Computed values

At the WC level, LiAgB₂H₈ (space group P3m1) shows a computed E_g (direct) of 3.523 eV.
According to GW (G0W0 from PBE), orthorhombic BaTiO₃ (under uniaxial strain of +2% in the [010] direction) has a computed E_g (direct) of 4.834 eV. Experiment gives unstrained BaTiO3 (tetragonal, P4mm) a smallest direct gap of 3.05 eV (single crystal, 298 K, from k^2 extrapolation, optical absorption edge).
According to HSE06 hybrid DFT, GeZrO₃ (space group Pm-3m) has a computed E_g (direct) of 2.833 eV.
At the DFT (PBE) level, ScYAl₂N₄ (space group Pm) shows a computed E_g (direct) of 2.615 eV.
According to PBE0@PBE, InGa₂AlO₆ (space group Cm) has a computed E_g (direct) of 4.637 eV.
According to HSE06 hybrid DFT, PbSi₅C₆ (space group P3m1) has a computed E_g (direct) of 1.746 eV.
According to DFT (PBEsol), ZrSn₃S₈ (space group R-3m) has a computed E_g (direct) of 0.651 eV.
According to LDA (VWN), cubic diamond (C) has a computed E_g (direct) of 5.573 eV. In experiments on C (Fd-3m), the smallest direct gap is 7.3 eV (ultraviolet reflectance with Kramers-Kronig analysis).
According to HSE06@PBE, PbCd₅Se₆ (space group P3m1) (+2.4% equibiaxial strain in (0001), other strain components zero) has a computed E_g (direct) of 1.446 eV.
At the HSE06@PBE level, CdBe₂N₂ (space group P-3m1) (in the MgBe₂N₂ lattice) shows a computed E_g (direct) of 5.263 eV.
At the revTPSS level, In3GaP4 (space group R3m) shows a computed E_g (direct) of 0.629 eV. In experiments on In0.75Ga0.25P (P63mc), the band gap is 1.6 eV (nanostructure, 10 K, photoluminescence assigned to band-to-band emission).
According to rev-vdW-DF2, Al₄TeSeS₂ (space group P3m1) has a computed E_g (direct) of 1.122 eV.